Calculated properties

Zr4Cu4In3Ge (P-43m) was studied in DFT (r2SCAN), where its ΔHf equals -0.35 eV per atom.

Within HSE06 with spin-orbit coupling where it matters, at 300 K, BaMgSbF (P4/nmm) is found to have a HSE06 hole DOS mass of 1.16 m_e.

In experiments on La2Ni3 (Cmce), the volume is 19.68 Å³/atom (diffraction). Within DFT (r2SCAN), La2Ni3 (P2_1/c) (no spin) is found to have a V/N of 19.0 Å³ per atom.

ordered Ta1.5Nb0.5Si (Fmm2) was studied in DFT (r2SCAN), where its bulk modulus B0 equals 222 GPa.

Within DFT (r2SCAN), Na2Pd6SiH (Fm-3m) is found to have a crystallographic density Dx of 7.69 g cm⁻³, an E_coh of 3.71 eV per atom and a DOS at the Fermi level of 0.181 per eV per atom.

MoIrPt2 (C2/m) was studied in DFT (r2SCAN), where its ΔHf equals -0.29 eV per atom.

Within PBE0, Sr16Hf7TeO32 (Pm) (no spin) is found to have a crystallographic density Dx of 6.35 g cm⁻³.

the ordered Mg0.8Zn0.2S (101) surface (P2/m) was studied in r2SCAN+rVV10, where its surface formation energy equals 0.67 J/m^2.